Calculations on the (010) surface of ScInN2 in C2/m (4.9 Å film) with vdW-DF2 (remark: doubtful: it includes the strain energy of another functional's geometry) yield a surface energy γ of 1.88 J m⁻².

Calculations on 3C-SiC with MS2 yield a cell volume per atom of 10.4 Å^3/atom. In the lab, SiC (F-43m) shows a volume of 10.35 Å³/atom (diffraction).

Calculations on the tantalum niobium nitride TaNbN₂ in Pmm2 with DFT (r2SCAN) (remark: doubtful: it includes the strain energy of another functional's geometry) yield a formation energy per atom of -1.30 eV/atom.

With hybrid DFT (HSE06), we obtain for the scandium gallium aluminum selenide ScGaAl₂Se₆ in R3 a calculated widest band gap in the vicinity of the Fermi level of 1.630 eV and a calculated ε(lowest unoccupied) − ε(highest occupied) of 1.630 eV.

Calculations on a lead dopant on an antimony site (Pb_{Sb}) (site 2 of 2) in GeSb₂Te₄ in R3m (1 of 8 replaced) with r2SCAN+rVV10 yield a unit-cell edge length a of 4.244 Å, a length of lattice vector c of 41.91 Å, a mean dopant–neighbour distance over the 6 closest atoms of 3.153 Å and a relative variation of the volume per atom of -0.400 %.

Calculations on an intermetallic WCu(1 1 0) slab in P4/mmm (t_film = 3.7 Å) with DFT-PBE yield a workfunction of 4.34 eV.

Calculations on a substitutional antimony atom (Sb_{Se}) in Se in P3₁21 (-0.8% biaxial strain in the (0001) plane, 1/27 doping) with AM05 (remark: doubtful: it includes the strain energy of another functional's geometry) yield a substitution energy E_sub of 0.01 eV.

Calculations on a delafossite PtCoO₂(112̄0) slab (t_film = 8.4 Å) with DFT (r2SCAN) yield a mean nearest-neighbour (NN) spacing of 1.908 Å, a film thickness t from the outermost nuclear positions of 7.089 Å and a min. internuclear distance of 1.863 Å.

With DFT-PBEsol, we obtain for Al₃InGa₂P₃As₃ in Cm a CBM effective mass of 0.11 m₀.

Calculations on the zirconium gallium telluride Zr₆GaTe₂ in P6̄2m with DFT (r2SCAN) (remark: doubtful) yield an electronic DOS in a window of about ±0.4 eV centered on the Fermi energy of 0.638 states/eV per atom.

With DFT (LDA), we obtain for Li4GeO4 in Cmcm a formation energy per atom of -2.27 eV/atom.

With PET-OMAD-S (machine-learned potential), we obtain for VIrO4 in Cmmm a cell volume per atom of 10.1 Å^3/atom.